DFT results

When Cs4Au6S5 [P31m] is calculated with HSEsol, the calculated maximum gap around the Fermi energy is 3.048 eV and the calculated HOMO-LUMO gap is 3.048 eV.

When the Vac_Al^0 defect in AlP [I-4m2, no. 119] (biaxial ε_∥ = -2% on (001), 32 atoms/cell) is calculated with PBE+D3(BJ) (remark: doubtful: the moment doesn't fit the electron count, so bands are partly filled on this k-mesh), the calculated maximum gap around the Fermi energy is 1.083 eV and the calculated HOMO-LUMO gap is 0.000 eV. As measured, undoped AlP (F-43m) has a band gap of 2.45 eV (300 K).

We ran HSE06@PBE on In2Al3As5 [C2, no. 5] and found that its calculated maximum gap around the Fermi energy is 1.468 eV and its calculated HOMO-LUMO gap is 1.468 eV.

When the Vac_Pt^0 defect in PtS [P42/mmc, no. 131] (biaxial ε_∥ = -0.75% on (001), 32 atoms/cell) is calculated with DFT (PBEsol), the calculated maximum gap around the Fermi energy is 0.431 eV and the calculated HOMO-LUMO gap is 0.000 eV. Experimentally, undoped PtS (P42/mmc) has a band gap of 1.4 eV (powder, diffuse reflectance).

When the Te_P defect (site 1 of 2) in GaAl4P2Sb3 [Cm, no. 8] (substituted fraction x = 1/6) is calculated with PBE+D3, the calculated maximum gap around the Fermi energy is 0.271 eV and the calculated HOMO-LUMO gap is 0.000 eV.

We ran DFT (PBEsol) on the O_H defect in KRbH2 [P4/mmm, no. 123] (12.5% O-doped) (remark: doubtful: the moment doesn't fit the electron count, so bands are partly filled on this k-mesh) and found that its calculated maximum gap around the Fermi energy is 2.709 eV and its calculated HOMO-LUMO gap is 0.000 eV.

We ran DFT (PBE) on Ge2SSe3 [C2, no. 5] and found that its calculated maximum gap around the Fermi energy is 1.458 eV and its calculated HOMO-LUMO gap is 1.458 eV.

We ran DFT (LDA) on the S_As defect in B2AsSb [R3m, no. 160] (substituted fraction x = 1/16) and found that its calculated maximum gap around the Fermi energy is 0.480 eV and its calculated HOMO-LUMO gap is 0.000 eV.

We ran PBE+D3(BJ) on Li6Cl5Br [P2/m, no. 10] and found that its calculated maximum gap around the Fermi energy is 5.722 eV and its calculated HOMO-LUMO gap is 5.722 eV.

We ran DFT (PBEsol) on the O_i^0 defect in alpha-cristobalite SiO2 (supercell size: 24 atoms) and found that its calculated maximum gap around the Fermi energy is 4.471 eV and its calculated HOMO-LUMO gap is 4.471 eV. Experiment gives undoped SiO2 (phase not stated) a band gap of 9.0 eV (300 K).

We ran r2SCANh on Al3InN4 [P-43m, no. 215] and found that its calculated maximum gap around the Fermi energy is 3.748 eV and its calculated HOMO-LUMO gap is 3.748 eV.

When Mg2SnGeO6 [R3] is calculated with DFT (PBE), the calculated maximum gap around the Fermi energy is 3.000 eV and the calculated HOMO-LUMO gap is 3.000 eV.

We ran HSE06@PBE on In4Se3S [P3m1] and found that its calculated maximum gap around the Fermi energy is 1.114 eV and its calculated HOMO-LUMO gap is 1.114 eV.

We ran PBE0@PBE on a sheet of Bi2InSbTe6 and found that its calculated maximum gap around the Fermi energy is 1.521 eV and its calculated HOMO-LUMO gap is 1.521 eV.

We ran HSE06@PBE on the B_Ge defect in alpha-quartz GeO2 (substituted fraction x = 1/9) and found that its calculated maximum gap around the Fermi energy is 3.925 eV, its calculated HOMO-LUMO gap is 1.010 eV, its total magnetic moment per cell is 1 μB and its largest on-site spin moment is 0.143 μB. In experiments on undoped GeO2 (hexagonal, quartz type, P3121), the band gap is 6.6 eV.

We ran SCAN on Ge3Si3N8 [Pm, no. 6] and found that its calculated maximum gap around the Fermi energy is 3.550 eV and its calculated HOMO-LUMO gap is 3.550 eV.

We ran r2SCAN+D3(BJ) on the Pb_Bi defect (site 1 of 3) in Bi3SbSe3Te3 [P1, no. 1] (substituted fraction x = 1/9) and found that its calculated maximum gap around the Fermi energy is 0.443 eV and its calculated HOMO-LUMO gap is 0.000 eV.

When Ga6PAs5 [P3m1, no. 156] is calculated with vdW-DF-cx, the calculated maximum gap around the Fermi energy is 0.703 eV and the calculated HOMO-LUMO gap is 0.703 eV.

We ran HSE06@PBE on the As_S defect (site 4 of 4) in SrB4S7 [Pmn21, no. 31] (7.14% As-doped) (remark: doubtful) and found that its calculated maximum gap around the Fermi energy is 1.469 eV.

When the O_N defect in w-BN (substituted fraction x = 1/18) is calculated with PBE+D3, the calculated maximum gap around the Fermi energy is 5.075 eV and the calculated HOMO-LUMO gap is 0.000 eV. Measurements on undoped BN (hexagonal (α-BN), P63/mmc) find a band gap of 6.0 eV (approximate).

When Ge3SiO8 [Pmmm, no. 47] is calculated with hybrid DFT (HSE06), the calculated maximum gap around the Fermi energy is 4.358 eV and the calculated HOMO-LUMO gap is 4.358 eV.

When the Vac_Zn^0 defect (site 2 of 3) in Zn3InGaO6 [R3m, no. 160] (supercell size: 33 atoms) is calculated with vdW-DF-C09 (remark: doubtful: the moment doesn't fit the electron count, so bands are partly filled on this k-mesh), the calculated maximum gap around the Fermi energy is 1.332 eV and the calculated HOMO-LUMO gap is 0.000 eV. In the lab, Zn3InGaO6 (amorphous) shows an optical gap of 2.95 eV (298 K, nominal target composition, film Zn content differs, Tauc plot).

We ran PBE0@PBE on In3GaP4 [P-43m] and found that its calculated maximum gap around the Fermi energy is 2.219 eV and its calculated HOMO-LUMO gap is 2.219 eV. Measurements on In0.75Ga0.25P (P63mc) find a band gap of 1.6 eV (nanostructure, 10 K, photoluminescence assigned to band-to-band emission).

We ran DFT (PBEsol) on Zn5S2Te3 [Cm, no. 8] and found that its calculated maximum gap around the Fermi energy is 0.296 eV and its calculated HOMO-LUMO gap is 0.296 eV.